First-principles data

crystal, symmetry, system, theory, remark, result, experimental value
Cl6 Ge1 K2 Sn1, Pm, -, r²SCAN, -, mass per unit volume 2.664 g/cm3; ⟨dNN⟩ 2.583 Å; unit cell dimension a 5.714 Å; cell length b 6.978 Å; length of lattice vector c 7.844 Å; cell angle beta (conventional cell) 106.0 degrees, -
N2 Sc1 Y1, P4/mmm, "uniaxially strained by +2% along [110], zero transverse strain", SevenNet-0 (machine-learned potential), -, wavenumber of the lowest-lying optical phonon at the Brillouin zone centre (negative if imaginary) 111.0 cm^-1, -
orthorhombic LaTiO3, Pnma, +1.5% biaxial strain in the (001) plane, PET-OMat-S (machine-learned potential), -, atomic volume 13 Å3/atom, unstrained LaTiO3 (Pnma): volume 12.52 Å³/atom (diffraction)
Cd1 Te3 Zn2, P3m1, uniaxial [1-100] strain of +1%, GGA-PBE, without LO-TO splitting, highest-frequency Γ mode without LO–TO splitting 176 cm^-1, -
Na1 Nb1 S1 Se1, P-6m2, uniaxial [0001] strain of -2.25%, LDA, -, unit cell dimension a 3.425 Å; length of lattice vector c 14.03 Å; mass per unit volume 5.287 g/cm3; ⟨dNN⟩ 2.575 Å; shortest Na–X distance (X in the first shell) 2.728 Å; longest Na bond length in the first coordination shell 2.814 Å, -
Co3 Ge1 Si2, Cmmm, -2% equibiaxial strain in (010), GGA-PBEsol, -, longest Si bond length in the first coordination shell 2.842 Å; strain component in the direction normal to (010) 2.700 %, -
Co4 Pd1, Cmcm, uniaxial [100] strain of -3%, GGA-PBE, -, longest Co bond length in the first coordination shell 2.825 Å; average strain perpendicular to the loading direction 0.953 %, -
Ge3Si3N8, P-6, -3% biaxial strain in the (0001) plane, PET-OMat-S (machine-learned potential), -, atomic volume 11 Å3/atom, -
Cd1 Ga2 Ge1 O8 Zn2, Cm, uniaxial [010] strain of -1.5%, GGA-PBE, -, longest Ga bond length in the first coordination shell 2.088 Å; average strain perpendicular to the loading direction 0.476 %, -
Ge1 In2 O7 Si1, Cm, +2.4% equibiaxial strain in (010), GGA-PBE, -, atomic volume 13 Å3/atom, -
Mo1 N5 Nb2 Ti2, Cm, -, GGA-PBEsol, -, atomic volume 10 Å3/atom, -
In1 N5 Sc3 Y1, Cm, -, PET-OMAD-S+D3(BJ) (machine-learned potential), without LO-TO splitting, highest-frequency Γ mode without LO–TO splitting 617 cm^-1, -
ordered In0.25Ga0.75P, R3m, -, PBE+D3(BJ), -, mh* (harmonic average over directions) 0.217 m_0, -
Ba1 Bi2 Ca2, P-3m1, -, LDA, -, atomic volume 38 Å3/atom, -
Ba1 O9 Ru3 Sr2, P4/mmm, -, MACE-MPA-0 (machine-learned potential), -, modulus of rigidity (Hill average) 58.67 GPa; polycrystalline Young's modulus (Hill) 157.5 GPa; elastic modulus C11 229.9 GPa; elastic modulus C12 135.9 GPa; elastic modulus C13 133.6 GPa; elastic modulus C33 234.0 GPa, -
C1 Cr1 N1 Ti1, Cm, -, PET-OMat-S (machine-learned potential), -, atomic volume 9 Å3/atom, -
B6 Co1 Fe5, Amm2, +2.4% equibiaxial strain in (100), WC, -, calculated E_gap 0.0 eV, -
Ta2TiCo9, P-3m1, -, WC, -, D(E) averaged from about 0.4 eV below to about 0.4 eV above EF 1.197 states/eV per atom, -
C1 Ge1 Si2, Cm, "uniaxially strained by +3% along [100], zero transverse strain", r²SCAN, -, calculated E_gap 0.0 eV, -
Zn2PCl, P3m1, +0.75% biaxial strain in the (0001) plane, PBE+D3(BJ), -, atomic volume 22 Å3/atom, -
N3 V1 W2, R32, -1.2% equibiaxial strain in (0001), LDA, -, strain component in the direction normal to (0001) 0.648 %, -
Bi1 Sb1 Te3, -, "isolated sheet, in-plane strain: +3%, biaxial", PBE+D3, -, E_vac − E_VBM 5.4 eV, -
cubic cesium lead trifluoride, Pm-3m, -1.5% equibiaxial strain in (001), PET-OMAD-S (machine-learned potential), -, atomic volume 22 Å3/atom, unstrained CsPbF3 (Pm-3m): volume 22.12 Å³/atom (diffraction)
ordered NaBr0.75Cl0.25, Pm-3m, +1% equibiaxial strain in (001), HSE06@PBE, -, calculated E_gap 5.5 eV, -